DFT results

According to PBE0, Sn$_3$SeTe$_2$ in #164 (ε$_{biax}$ = -2.25% in the (0001) plane) has a calculated band gap of 0.00 eV.

At the DFT-PBEsol level, WSiAs in #129 shows a calculated band gap of 0.00 eV.

At the DFT (LDA) level, ordered Ge$_{0.375}$Si$_{0.625}$ in #35 (external pressure of 2 GPa) shows a calculated band gap of 0.32 eV.

In experiments on InTe (tetragonal TlSe-type, I4/mcm), the band gap is 0.4 eV (77 K, scanning tunnelling spectroscopy). According to GW (G0W0@PBE), indium(II) telluride in #187 has a calculated band gap of 0.70 eV.